SrFe2P2 (I4/mmm): theory against experiment

### Lattice constant a
| source | value | notes |
|---|---|---|
| DFT (PBEsol) | 3.779 Å | calculated |
| lab | 3.825 Å | crystal structure determination |

### Lattice constant c
| source | value | notes |
|---|---|---|
| DFT (PBEsol) | 11.07 Å | calculated |
| lab | 11.612 Å | crystal structure determination |

### Band gap
| source | value | notes |
|---|---|---|
| rSCAN | 0.00 eV | calculated |
| PBEsol+DMFT | 0.00 eV | calculated |
| DFT (PBEsol) | 0.00 eV | calculated |
| HSE06 hybrid DFT | 0.00 eV | calculated |
| MS2 | 0.00 eV | calculated |
| r2SCAN+rVV10 | 0.00 eV | calculated |
| PW91 | 0.00 eV | calculated |
| DFT (PBE) | 0.00 eV | calculated |
| DFT-LDA | 0.00 eV | calculated |
| PBEsol+SOC | 0.00 eV | calculated |
| r2SCAN meta-GGA | 0.00 eV | calculated |
| lab | 0 eV | a metal, no gap |